Calculated properties

According to HSE06 hybrid DFT, lacunar spinel Mo4AlS8 (space group F-43m, #216) (at 1.5 GPa) has a theoretical bandgap of 0.00 eV.

According to DFT (PBE), InBP2 (space group R3m, #160) has a theoretical bandgap of 0.00 eV.

At the DFT (PBEsol) level, CdZrNi2In (space group Cmmm) (+1% uniaxial strain along [001]) shows a theoretical bandgap of 0.00 eV.

According to HSE06@PBE, ordered Hf0.75Zr0.25Se2 (space group P-1, #2) has a theoretical bandgap of 1.22 eV.

According to DFT (PBEsol), CsLaO2 (space group P63/mmc, #194) (on the lattice of CsInO2) has a theoretical bandgap of 2.43 eV.

At the rSCAN level, SnSiO4 (space group P63mc) shows a theoretical bandgap of 3.65 eV.

According to PW91, a sheet of Zr2Pt2Te3Se5 has a theoretical bandgap of 0.00 eV.

At the DFT (PBE) level, ZrPt3Se8 (space group P2/m) (at 6 GPa) shows a theoretical bandgap of 0.00 eV.

According to DFT-LDA, CaMg2Bi2 (space group P-3m1) (+3% uniaxial strain along [0001], other dimensions held) has a theoretical bandgap of 0.61 eV.

At the HSE06@PBE level, InGa2Al3N6 (space group Cm, #8) (-2.4% biaxial strain in the (010) plane) shows a theoretical bandgap of 3.49 eV.

As measured, GeS0.25Se0.75 (alloy, Pnma) has a band gap of 1.27 eV (nanostructure, diffuse reflectance). According to HSE06@PBE, ordered GeS0.25Se0.75 (space group Pm, #6) (-3% biaxial strain in the (001) plane, other dimensions held) has a theoretical bandgap of 0.48 eV.

At the HSE06 hybrid DFT level, a 2D sheet of GeSSe (+2% biaxial strain in its plane) shows a theoretical bandgap of 0.92 eV.

According to optB88-vdW, ordered Al0.5In0.5As (space group P-3m1, #164) (at 1 GPa) has a theoretical bandgap of 0.00 eV.

At the HSE06@PBE level, ordered CaBr1.5Cl0.5 (space group Pm, #6) shows a theoretical bandgap of 5.95 eV.

According to r2SCAN meta-GGA, Al2NP (space group P3m1, #156) (+2% biaxial strain in the (11-20) plane) has a theoretical bandgap of 0.00 eV.

In the lab, AgO4I (I41/a) shows a band gap of 1.69 eV (direct). At the HSE06 hybrid DFT level, AgO4I (space group I-42m, #121) shows a theoretical bandgap of 1.65 eV.